{"formula": "monoclinic Co3Ga2SnGe", "sg": "C2/c", "case": "no spin", "xc": "r²SCAN+rVV10", "theoretical band gap [eV]": 0.00}
{"formula": "Fe4CoPt3", "sg": "P4/mmm", "xc": "BEEF-vdW", "theoretical band gap [eV]": 0.00}
{"formula": "trigonal sulfur", "sg": "P3221", "case": "+1.5% uniaxial strain along [0001]", "xc": "HSE06+D3", "theoretical band gap [eV]": 3.26, "lab value": "unstrained S (native sulfur, Fddd): band gap 2.6 eV (approximate)"}
{"formula": "zircon-type ScPO4", "sg": "I41/amd", "case": "+2.4% uniaxial strain along [100]", "xc": "HSE06", "theoretical band gap [eV]": 6.63, "lab value": "unstrained ScPO4 (I41/amd): band gap 7.2 eV"}
{"formula": "trigonal Ba3Mg2Cu2Bi4", "sg": "P-3m1", "xc": "HSE06", "theoretical band gap [eV]": 0.48}
{"formula": "orthorhombic tungsten trioxide", "sg": "Pbcn", "xc": "HSE06", "theoretical band gap [eV]": 2.78, "lab value": "WO3 (phase not stated): band gap 2.6 eV (direct)"}
{"formula": "monoclinic Cd2HgZnTe4", "sg": "Cm", "case": "+4.5% shear strain between [001] and [010]", "xc": "AK13", "theoretical band gap [eV]": 1.16}
{"formula": "CsCl-type MgLa", "xc": "GW (G0W0 from PBE)", "theoretical band gap [eV]": 0.00, "lab value": "band gap 0 eV (a metal, no gap)"}
{"formula": "monoclinic TiSi2O6", "sg": "C2", "case": "+1.2% uniaxial strain along [010]", "xc": "LDA", "theoretical band gap [eV]": 4.49}
{"formula": "monoclinic Cs5HF4", "sg": "C2/m", "xc": "TASK", "theoretical band gap [eV]": 5.60}
{"formula": "tetragonal NiPtCuAl5", "sg": "P4mm", "xc": "LDA", "theoretical band gap [eV]": 0.00}
{"formula": "Au2GaTe3", "sg": "Cc", "xc": "PBEsol+D3(BJ)", "theoretical band gap [eV]": 0.00}
{"formula": "monoclinic Bi3SbSe3", "sg": "P21/m", "xc": "HSE06", "theoretical band gap [eV]": 0.83}
{"formula": "orthorhombic scandium digermanide", "sg": "Cmcm", "case": "-2.4% biaxial strain in the (001) plane", "xc": "TM", "theoretical band gap [eV]": 0.00, "lab value": "unstrained ScGe2 (Cmcm): band gap 0 eV (a metal, no gap)"}
{"formula": "monoclinic Ca2Pd6Ga", "sg": "C2/m", "xc": "HISS", "theoretical band gap [eV]": 0.00}
{"formula": "α-cristobalite GeO2", "sg": "P41212", "xc": "evGW@r²SCAN", "theoretical band gap [eV]": 7.67, "lab value": "GeO2 (rutile, P42/mnm): band gap 4.6 eV"}